Ga4BP5 in R3m was studied in HSE06, where its calculated minimum direct band gap equals 1.416 eV and its reciprocal of the direction-averaged inverse hole effective mass equals 0.237 m₀.

Sr4Sn3O10 in I4/mmm (ε_biax = +2.4% in the (100) plane) was studied in HSE06, where its calculated minimum direct band gap equals 3.576 eV.

Within r2SCAN50, C18H10Cl2O2S2 in P-1 is found to have a calculated minimum direct band gap of 4.375 eV. As measured, C18H10Cl2O2S2 (P-1) has an optical gap of 2.08 eV (295 K, optical spectroscopy).

Al3Ga3N3P2As in P1 was studied in HSE06, where its calculated minimum direct band gap equals 0.623 eV.

BePbN2 in I-42d (keeping the BeGeN2 lattice) was studied in LDA, where its calculated minimum direct band gap equals 0.568 eV.

SrAu2F12 in P-4m2 was studied in HSE06+D3, where its calculated minimum direct band gap equals 4.005 eV.

ordered Hg0.25Zn0.75S in P3m1 was studied in evGW0@r2SCAN, where its calculated minimum direct band gap equals 2.038 eV.

Within LDA, Mg4Sn3GeAs8 in P1 (-1% [001] uniaxial strain) is found to have a calculated minimum direct band gap of 0.555 eV.